| compound | space group | system | method | remark | calculated band gap [eV] | experimental value |
|---|---|---|---|---|---|---|
| orthorhombic silver copper sulfide (AgCuS) | Cmcm, #63 | - | DFT (PBEsol) | doubtful: the gap is so narrow that the bands may be crossed or inverted | 0.12 | AgCuS (room-temperature orthorhombic (beta), Cmc21): band gap 0.9 eV (optical diffuse reflectance) |
| tetragonal ytterbium tantalate (YbTaO₄) | I4₁/amd, #141 | - | HSE06 hybrid DFT | 4f levels left out | 5.99 | - |
| monoclinic GaAs₅ | Cc, #9 | at p = 8 GPa | HSE06+D3(BJ) | - | 0.00 | - |
| hexagonal Sb2Te | P-3m1 | -1.5% uniaxial strain along [11-20] | rVV10 | - | 0.00 | - |